Computed values

Crystal & Space group & measured & Method & Result \\
\hline
holmium(III) nitride (HoN) & Fm$\bar{3}$m & a = 4.874 Å (NaCl type) & optB86b-vdW & a-axis length 4.848 angstrom \\
NaCl-type potassium hydride & - & a = 5.7 Å (B1) & PBE0 & a-axis length 5.673 angstrom \\
yttrium tetraboride (YB$_{4}$) & P4/mbm & a = 7.099 Å (UB4 type, single crystal, 298 K) & r2SCAN & a-axis length 7.102 angstrom; lattice parameter c 4.016 angstrom \\
KEuSiS4 & P21 & - & vdW-DF3-opt2 & a-axis length 6.508 angstrom; length of lattice vector b 6.488 angstrom; lattice parameter c 8.560 angstrom; unit cell parameter beta 108.05 ° \\
sulvanite copper niobium selenide & P$\bar{4}$3m & a = 5.654 Å (powder) & r2SCAN & a-axis length 5.659 angstrom \\
BiPS4 & Ibca & a = 10.601, b = 11.112, c = 19.661 Å (diffraction, on the paper's own axes) & B3LYP & a-axis length 11.538 angstrom; length of lattice vector b 10.997 angstrom; lattice parameter c 21.093 angstrom \\
cubic CsSnCl3 & Pm-3m & a = 5.589 Å (powder XRD) & r2SCAN & a-axis length 5.570 angstrom \\
Tm2CdS4 & Fd-3m & a = 11.085 Å (spinel) & r2SCAN0 & a-axis length 11.092 angstrom \\
RuB2-type osmium diboride & - & a = 2.873 Å (powder XRD, on the paper's own axes) & vdW-DF-cx & a-axis length 2.871 angstrom; length of lattice vector b 4.689 angstrom; lattice parameter c 4.081 angstrom \\
rock-salt YbS & Fm-3m & a = 5.692 Å & PBE+D3 & a-axis length 5.491 angstrom \\
rock salt muriate of potash & Fm$\bar{3}$m & a = 6.28 Å (298 K, x-ray diffraction) & r2SCAN & a-axis length 6.289 angstrom \\
tetragonal barium dioxide & I4/mmm & a = 3.815, c = 6.851 Å (tetragonal CaC2 type, 298 K) & revPBE+D3 & a-axis length 3.820 angstrom; lattice parameter c 6.895 angstrom \\
CsHoZnTe3 & Cmcm & a = 4.376, b = 16.721, c = 11.582 Å (153 K, diffraction, on the paper's own axes) & MS2 & a-axis length 4.364 angstrom; length of lattice vector b 17.123 angstrom; lattice parameter c 11.543 angstrom \\
pentasilver orthoperiodate (Ag$_{5}$IO$_{6}$) & R$\bar{3}$c & a = 5.937, c = 32.147 Å (diffraction) & PBE & a-axis length 6.004 angstrom; lattice parameter c 32.904 angstrom \\
columbite cobalt(II) niobate & - & a = 14.148, b = 5.712, c = 5.045 Å (diffraction, on the paper's own axes) & HSEsol & a-axis length 14.020 angstrom; length of lattice vector b 5.673 angstrom; lattice parameter c 4.993 angstrom \\
mercury thiochromite (HgCr$_{2}$S$_{4}$) & Fd$\bar{3}$m & a = 10.206 Å (spinel) & SCAN & a-axis length 10.269 angstrom \\
LuCd$_{4}$O(BO$_{3}$)$_{3}$ & Cm & - & r2SCAN0 & a-axis length 7.876 angstrom; length of lattice vector b 15.639 angstrom; lattice parameter c 3.432 angstrom; unit cell parameter beta 99.80 ° \\
hexagonal rhenium diboride & P6$_{3}$/mmc & a = 2.9, c = 7.478 Å (hexagonal, powder) & vdW-DF-cx & a-axis length 2.900 angstrom; lattice parameter c 7.487 angstrom \\
SrHI$_{3}$O$_{9}$ & P2$_{1}$/c & - & revPBE+D3 & a-axis length 7.150 angstrom; length of lattice vector b 16.025 angstrom; lattice parameter c 7.385 angstrom; unit cell parameter beta 93.60 ° \\
ytterbium dichloride (YbCl$_{2}$) & Pbca & a = 6.7, b = 13.18, c = 6.96 Å (diffraction, on the paper's own axes) & r2SCAN+D3 & a-axis length 6.597 angstrom; length of lattice vector b 12.859 angstrom; lattice parameter c 6.868 angstrom \\
geikielite (MgTiO3) & R-3 & a = 5.054, c = 13.905 Å (geikielite, powder, 298 K, after cooling from 890 C, X-ray diffraction) & HSE06 & a-axis length 5.041 angstrom; lattice parameter c 13.876 angstrom \\
rhombohedral samarium metal & - & a = 3.629, c = 26.207 Å (rhombohedral, ABABCBCAC stacking, 298 K, hexagonal axes) & PBE0 & a-axis length 3.716 angstrom; lattice parameter c 26.742 angstrom \\
titanium nickelide austenite & - & a = 3.01 Å (B2, approximate value, 50 at.% Ni) & BLYP & a-axis length 3.045 angstrom \\
cubic rubidium hexabromostannate(IV) & - & a = 10.577 Å (single crystal, 101 K, single-crystal X-ray diffraction) & r2SCAN & a-axis length 10.761 angstrom \\